First-principles data

LAK gives cubic titanium (Ti) in Fm-3m a bulk modulus B of 108 GPa. As measured, Ti (P63/mmc) has a bulk modulus of 105.1 GPa (isothermal).
MACE-MPA-0 (machine-learned potential) gives TiNb3Co8 in P-4m2 a bulk modulus B of 217 GPa.
PET-OMat-S (machine-learned potential) predicts that cubic AlMg₃ in Pm-3m has a bulk modulus B of 35 GPa.
MACE-MPA-0 (machine-learned potential) predicts that trigonal AsGa₃P₂ in P3m1 (in the In₃P₂As lattice) has a bulk modulus B of 17 GPa.
SevenNet-0 (machine-learned potential) predicts that BaSnRu2O6 in Imm2 has a bulk modulus B of 111 GPa.
PET-OMat-S (machine-learned potential) predicts that rhombohedral Al₂Cu₂Pt in R3m has a bulk modulus B of 126 GPa.
r2SCAN meta-GGA gives hexagonal gallium arsenide (GaAs) in P6₃/mmc a bulk modulus B of 79 GPa. In the lab, GaAs (F-43m) shows a bulk modulus of 75.4 GPa (298 K, adiabatic).
DFT (PBE) gives C40 vanadium disilicide a bulk modulus B of 175 GPa. In experiments on it, the bulk modulus is 167.2 GPa (single crystal, Hill average of measured single-crystal elastic constants).
PBE+D3 predicts that trigonal selenium in P3₂21 (remark: doubtful: it relaxed to a cell whose proportions differ from the given one's by over 8%) has a bulk modulus B of 20 GPa. As measured, it has a bulk modulus of 7.9 GPa (298 K, isothermal, crystalline).
PET-MAD-S 1.6 (machine-learned potential) predicts that cubic ordered Y₃Al₀.₅Ga₀.₅C in Fm-3m has a bulk modulus B of 87 GPa.
PET-OMAD-S (machine-learned potential) gives Mg3S2Te in P3m1 a bulk modulus B of 47 GPa.
MACE-MPA-0 (machine-learned potential) predicts that orthorhombic ordered W₀.₅Mo₀.₅ in Cmme has a bulk modulus B of 341 GPa.
MACE-MPA-0 (machine-learned potential) predicts that Au2CuSn3 in C2/m has a bulk modulus B of 73 GPa.
MACE-MPA-0+D3(BJ) (machine-learned potential) gives rhombohedral In₂N₅Sc₂Y in R-3m a bulk modulus B of 176 GPa.
PBE+D3 predicts that Sm-type lithium has a bulk modulus B of 15 GPa. As measured, Li (Im-3m) has a bulk modulus of 12.4 GPa (from measured elastic constants).
MACE-MPA-0+D3(BJ) (machine-learned potential) gives trigonal titanium dioxide (TiO₂) in P3₁21 a bulk modulus B of 14 GPa. Measurements on TiO2 (rutile, P42/mnm) find a bulk modulus of 216 GPa (isothermal).